Calculated properties

Pt4Se3Br2 in C2/c
functional: r²SCAN+rVV10
formation enthalpy: -0.31 eV/atom

Ca7Bi2O10 in P2, spin-paired calculation
functional: r2SCAN meta-GGA
calculated bandgap: 1.88 eV

LiPd2Al in Fm-3m
functional: DFT (PBE)
average volume per atom: 13.7 Å^3/atom

VO2 in Pca21
functional: PBE+U
average volume per atom: 10.1 Å^3/atom
observed: VO2 (P21/c): volume = 9.84 Å³/atom (diffraction)

TiNiB2 in Pnma
functional: DFT (PBE)
bulk modulus B: 237 GPa

Cs2TlPI6 in Fm-3m
functional: r2SCAN meta-GGA
ρ: 4.70 g cm⁻³
energy above the lowest-energy combination of other phases: 30 meV per atom
atomisation energy per atom: 2.32 eV/atom

LaPtBi in P63mc
functional: r2SCAN meta-GGA
formation enthalpy: -1.09 eV/atom

KVMoF6 in Pmmm
functional: r²SCAN+U
calculated bandgap: 1.87 eV